DFT results

compound; symmetry; system; method; volume [Å³/atom]; measured
GaAl2P3; P3m1, trigonal; -; DFT (LDA); 20; -
AgCu5I6; Pm, monoclinic; ε_[010] = -0.75%, uniaxial; DFT-PBE; 29; -
anatase-type zirconium(IV) oxide; I41/amd, tetragonal; -; MACE-MPA-0 (machine-learned potential); 15; ZrO2 (P21/c): volume = 11.88 Å³/atom (diffraction)
Fe3Li; Pm-3m, cubic; -; DFT-PBEsol; 11; -
BeLu2P2S; P-6m2, hexagonal; -; DFT (r2SCAN); 24; -
W2Mo2Se7Te; Pm, monoclinic; biaxially strained by +1% in the (001) plane; PET-OMAD-S+D3(BJ) (machine-learned potential); 20; -
Ga2AlN3; Cm, monoclinic; biaxially strained by -0.75% in the (001) plane; MACE-MPA-0 (machine-learned potential); 11; -
Ga3Al4P2As5; Cm, monoclinic; biaxially strained by -2% in the (010) plane; DFT-PBEsol; 21; -